DFT results

SnCuO<sub>2</sub>, nanosheet, +1% uniaxial strain along the shortest lattice vector; PBE+D3(BJ)+U (remark: doubtful); density of states within about 0.2 eV of the Fermi level 0.256 states/eV per atom
WTaS<sub>4</sub>, nanosheet, uniaxially strained in-plane by +0.75%, normal to a shortest lattice vector; DFT (PBEsol); work function 5.88 eV
SiSn (Pmma), -2.4% biaxial strain in the (001) plane, other dimensions held; DFT (LDA); energy relative to the unstrained cell 13.97 meV/atom; mean in-plane stress, positive in tension -3.909 GPa
wurtzite boron arsenide (P6<sub>3</sub>mc, No. 186); PBEsol+D3(BJ); calculated smallest direct gap 2.252 eV [experiment: BAs (zinc blende, F-43m): smallest direct gap = 4.12 eV (300 K, spectroscopic ellipsometry)]
SnGeO<sub>2</sub> (Cm, No. 8); DFT (LDA); electron effective mass 0.44 m_e
Sn<sub>2</sub>AgIrHf<sub>2</sub> (R3m, No. 160), ε_[1-100] = -0.8%, uniaxial; DFT (LDA); mean transverse strain 0.247 %
ZnGeN2 (P3m1); PET-OMat-S (machine-learned potential); energy relative to the Ima2 structure -240.5 meV/atom
NbW3S8 (Pmm2), -0.5% biaxial strain in the (010) plane; PBE+D3(BJ); lattice constant a 3.173 Å; lattice constant b 12.00 Å; lattice constant c 5.505 Å; density 7.140 g/cm³; mean distance to the nearest neighbour 2.410 Å; shortest distance from S to its first shell of neighbours 2.402 Å
GaIn<sub>2</sub>P<sub>2</sub>Sb (P3m1, No. 156); PET-MAD-S 1.6 (machine-learned potential); shear modulus (Hill average) 30.15 GPa; Young's modulus (Hill average) 77.33 GPa; elastic constant C11 106.1 GPa; elastic constant C12 39.52 GPa; elastic constant C13 31.89 GPa; elastic constant C33 114.4 GPa
IrPtGeSi (Pm, No. 6); DFT (r2SCAN); density of states within about 0.2 eV of the Fermi level 0.139 states/eV per atom
Cs2IBr (Fm-3m), -1.6% biaxial strain in the (001) plane; DFT (PBEsol); volume 41.5 Å³/atom
SnHfCaPbO<sub>6</sub> (F-43m, No. 216); DFT (PBEsol); volume 13.4 Å³/atom
GaInPAs (P3m1, No. 156), biaxially strained by +1% in the (11-20) plane; DFT (PBEsol) (remark: without LO-TO splitting); highest zone-center phonon 330 cm-1
Mg<sub>4</sub>CdO<sub>5</sub> (I-4m2, No. 119), biaxially strained by +0.8% in the (001) plane; DFT (PBEsol); electron effective mass 0.34 m_e
ZnCdO<sub>2</sub> (P3m1, No. 156), biaxially strained by -0.75% in the (0001) plane; DFT (PBEsol); strain normal to the (0001) plane 0.726 %
Bi<sub>2</sub>NaKO<sub>6</sub> (R3, No. 146); SevenNet-0 (machine-learned potential); shear modulus (Hill average) 21.88 GPa; Young's modulus (Hill average) 57.15 GPa; elastic constant C11 117.7 GPa; elastic constant C12 58.52 GPa; elastic constant C13 21.72 GPa; elastic constant C33 53.93 GPa
NbZrHf<sub>2</sub>O<sub>8</sub> (Pmm2, No. 25), biaxially strained by +2.4% in the (010) plane; MACE-MPA-0 (machine-learned potential); volume 11.6 Å³/atom
W<sub>3</sub>TaS<sub>7</sub>Se (P3m1, No. 156), biaxially strained by -3% in the (0001) plane; rev-vdW-DF2; calculated band gap 0.00 eV
PdNi (P-6m2, No. 187); DFT (PBEsol); density of states within about 0.2 eV of the Fermi level 1.947 states/eV per atom; spin polarisation near the Fermi level -82.10 %; shear modulus (Hill average) 64.41 GPa; Young's modulus (Hill average) 175.0 GPa; elastic constant C11 298.9 GPa; elastic constant C12 161.7 GPa
tetragonal perovskite strontium hafnate, biaxially strained by +3% in the (001) plane; DFT (PBE); strain normal to the (001) plane -1.345 %
As<sub>3</sub>N<sub>5</sub> (Imm2, No. 44), biaxially strained by +2.4% in the (100) plane; PBE0@PBE; calculated smallest direct gap 3.626 eV
HfGeTe<sub>4</sub> (Cmc2<sub>1</sub>, No. 36); DFT (LDA); volume 27.4 Å³/atom [experiment: volume = 29.03 Å³/atom (290 K, diffraction)]
W<sub>2</sub>NbTaS<sub>8</sub> (Pmm2, No. 25), biaxially strained by +4.5% in the (010) plane; GFN1-xTB (tight binding); volume 17.9 Å³/atom
CrMo<sub>2</sub>Zr (P2/m, No. 10); SevenNet-0 (machine-learned potential) (remark: doubtful: it relaxed to a cell whose proportions differ from the given one's by over 8%); formation energy 0.09 eV/atom
ilmenite-type zinc metagermanate; hybrid DFT (HSE06); calculated smallest direct gap 4.491 eV
NiAs-type palladium antimonide; DFT (PBE); density of states within about 0.2 eV of the Fermi level 0.457 states/eV per atom; mean Fermi velocity 7.648 10⁵ m/s
Ge<sub>3</sub>Zr<sub>2</sub>HfO<sub>9</sub> (P-3m1, No. 164); DFT (PBE); electron effective mass 0.58 m_e
IrTiSr<sub>2</sub>O<sub>6</sub> (P4/mcc, No. 124); DFT (r2SCAN) (remark: doubtful: it includes the strain energy of another functional's geometry); energy relative to the I4/m order 18.15 meV/atom
cubic perovskite calcium hafnate, under 8 GPa pressure; DFT (PBE); electron effective mass 0.51 m_e
In$_2$GaAlAs$_4$ (P-4m2); DFT (r2SCAN); elastic constant C33 100.2 GPa; elastic constant C44 46.96 GPa; Poisson's ratio (Hill average) 0.267; Vickers hardness (empirical estimate) 5.518 GPa; longitudinal speed of sound in a polycrystal 4.750 km/s; transverse speed of sound in a polycrystal 2.678 km/s
In2AlGaO6 (R3), at 3 GPa; WC; calculated smallest direct gap 2.220 eV
Re<sub>2</sub>W<sub>2</sub>S<sub>3</sub>Se<sub>5</sub> (P3m1, No. 156); DFT (LDA) (remark: doubtful: it includes the strain energy of another functional's geometry); formation energy -0.51 eV/atom